Computed values

formula, space group, system, theory, result, expt.
hexagonal NaNbSe2, No. 194, compare: elements, RPBE, V_RPBE 21.40 Å^3/atom; ΔE_f (RPBE) -0.940 eV per atom, volume 20.10 Å³/atom (diffraction)
tetragonal MnGeAs2, No. 122, -, GGA-PBE, maximum local magnetic moment 3.72 Bohr magnetons; μ_0M_s 0.00 T; min(E_non-FM) − E_FM -173 meV per magnetic atom, -
tetragonal Sc2FeZn, No. 123, -, r2SCAN meta-GGA, net spin moment 0.30 μB/atom, -
monoclinic double perovskite Sr2CrSbO6, No. 12, -, r2SCAN meta-GGA, negative of the reaction energy for CO2 uptake 1.71 eV per molecule; first-step CO2 uptake by mass 9.9 %, -
hexagonal ThOs3B2, No. 191, compare: mixture, RPBE, V_RPBE 14.09 Å^3/atom; ΔE_f (RPBE) -0.360 eV per atom, -
Nb9Ru4Os3, Pm-3m, -, GGA-PBE, modulus of rigidity (G) 48 GPa; Young modulus 135 GPa, -
orthorhombic Ba3GaS4Cl, No. 62, -, "HSE06, on r²SCAN+rVV10's cells", HSE06 band gap pressure coefficient -1.0 meV per GPa; HSE06 bandgap deformation potential dE_g/dlnV 0.05 eV, -
PH2F3, P1, -, r²SCAN+D4, net spin moment 0.00 μB/atom, -
rhombohedral Ba3Mn2O8, No. 166, -, r2SCAN meta-GGA, theoretical minimum direct band gap 1.90 eV, -
monoclinic Eu2H3S3Cl, No. 6, -, r²SCAN+rVV10, net spin moment 1.56 μB/atom, -
rhombohedral V4C3, No. 166, -, r2SCAN meta-GGA, V/N 9.7 Å^3/atom, -
tetragonal KCoO2, No. 122, -, r²SCAN+U, maximum local magnetic moment 2.74 Bohr magnetons; μ_0M_s 0.00 T; min(E_non-FM) − E_FM -305 meV per magnetic atom, -